B2NAs (space group I-42d)
functional: LDA
remark: doubtful: it includes the strain energy of another functional's geometry
E_form: -0.45 eV/atom

Zn₃InAlSe₃S₃ (space group P1)
functional: PBEsol
B0: 45 GPa

CaBiAsO₆ (space group P312)
functional: HSE06
calculated VBM–CBM gap: 3.26 eV

Rb₂NaIrO₆ (space group Fm3̄m)
functional: r2SCAN
remark: doubtful: two programs disagree under PBEsol
strong optical absorption onset E_onset at 10 μm⁻¹: 1.360 eV
reflectance (589 nm): 55.79 %
imaginary part of the refractive index at 589 nm: 3.198
imaginary part of the refractive index at 193 nm: 0.359

AlCu (space group P6/mmm)
functional: HSE06
electronic density of states near the Fermi level (within about 0.2 eV): 0.254 states/eV per atom

Ge₃Pb₃C₂ (space group Pmm2)
functional: PET-OMat-S (machine-learned potential)
remark: without LO-TO splitting
highest phonon wavenumber at q = 0 (without LO–TO splitting): 650 1/cm

LiRuF6 (space group P312), +1.2% biaxial strain in the (0001) plane
functional: HSE06
strain along the (0001) plane normal: -0.474 %

InAl4P2Sb3 (space group Cm)
functional: PBEsol
E_form: -0.23 eV/atom

MgAg₂HfTe₄ (space group I4̄2m)
functional: PBEsol
ΘD (elastic): 126.4 K

CsVOBrCl₃ (space group P1)
functional: PBEsol
remark: without LO-TO splitting
highest phonon wavenumber at q = 0 (without LO–TO splitting): 1043 1/cm

Ba3MgO4 (space group Pmmm)
functional: r2SCAN+D4
calculated lowest direct band-gap energy E_dir: 2.064 eV

Pb₂MgS₃ (space group P3̄m1)
functional: r2SCAN
lowest Γ-point phonon frequency excluding acoustic modes (imaginary reported as negative): 46.01 1/cm

BeZnS2 (space group P-4m2)
functional: PBEsol
basal-plane (⊥ c) lattice thermal conductivity at T = 300 K: 32.95 W m⁻¹ K⁻¹
c-axis phonon thermal conductivity κph at T = 300 K: 22.34 W m⁻¹ K⁻¹

Au₂ZnSiS₄ (space group Pmn2₁)
functional: PET-OMat-S+D3(BJ) (machine-learned potential)
E_form: -0.41 eV/atom

KPbSeI (space group R3m)
functional: HSE06
calculated lowest direct band-gap energy E_dir: 3.027 eV

Sr₃Ta₂O₈ (space group R3̄m)
functional: PBEsol
calculated lowest direct band-gap energy E_dir: 4.156 eV

TaMoCSe₂ (space group P3m1)
functional: HSE06+D3(BJ)
B0: 97 GPa

LaRu2Si2N (space group I4/mmm), +3% uniaxial strain along [110], other dimensions held
functional: HSE06
electronic density of states near the Fermi level (within about 0.2 eV): 0.126 states/eV per atom
ΔE vs. the undeformed cell: 12.55 meV/atom
uniaxial stress σ (positive in tension): 8.149 GPa

ZrWSe₂Te₂ (space group P2/m)
functional: rVV10
electronic density of states near the Fermi level (within about 0.2 eV): 0.614 states/eV per atom
VRH shear modulus G: 23.32 GPa
Young's modulus (Voigt–Reuss–Hill average): 57.81 GPa
Poisson's ratio from the Hill-averaged bulk and shear moduli: 0.240

TaNb₅C₆ (space group P6̄)
functional: LDA
electronic density of states near the Fermi level (within about 0.4 eV): 0.549 states/eV per atom

Sc₂SiTe (space group R3m)
functional: r2SCAN
crystal density: 4.364 g/cc
average nearest-neighbor distance: 2.783 angstrom
lattice parameter along the a axis: 3.994 angstrom
cell parameter along the c axis: 20.30 angstrom
average distance from the Si site to its 6 nearest neighbors: 2.718 angstrom

CsAgI2 (space group P4/nmm)
functional: TASK
CBM effective mass: 0.42 m₀

TaPt₂Ag (space group I4/mmm)
functional: PBEsol
lowest Γ-point phonon frequency excluding acoustic modes (imaginary reported as negative): 120.5 1/cm
300 K lattice-scattering resistivity in the basal plane: 29.29 μΩ cm
e-ph resistivity at 300 K (I ∥ c): 26.09 μΩ cm
total EPC strength λ: 0.223
electron mean free path λ (300 K): 9.593 nm

InGa3P2As2 (space group P-4m2)
functional: LDA
calculated VBM–CBM gap: 0.65 eV

PbHg₃ZnTe₅ (space group R3m)
functional: optB86b-vdW+U
mean atomic volume: 36.2 Å^3/atom

Fe₂IrAu (space group C2/m)
functional: vdW-DF-cx
total magnetic moment per atom: 1.64 Bohr magnetons per atom

hexagonal TaB₂, uniaxially strained by -2% along [112̄0]
functional: rMS-RPBEl
mean atomic volume: 9.1 Å^3/atom
expt.: unstrained TaB2 (P6/mmm): volume = 8.81 Å³/atom (diffraction)

Cd2Hg2Se2STe (space group Pm)
functional: LDA
ΘD (elastic): 160.2 K

LuAlSi (space group Cmcm)
functional: PET-OMat-S (machine-learned potential)
E_form: -0.56 eV/atom

Ir5ZnAl4 (space group P4/mmm)
functional: BEEF-vdW
E_form: -0.84 eV/atom

Hf₂Pb₂CGe₃ (space group Pmm2)
functional: HSE06
electronic density of states near the Fermi level (within about 0.2 eV): 0.407 states/eV per atom

Mg₂CdTeO₆ (space group R3)
functional: SevenNet-l3i5+D3(BJ) (machine-learned potential)
remark: without LO-TO splitting
highest phonon wavenumber at q = 0 (without LO–TO splitting): 684 1/cm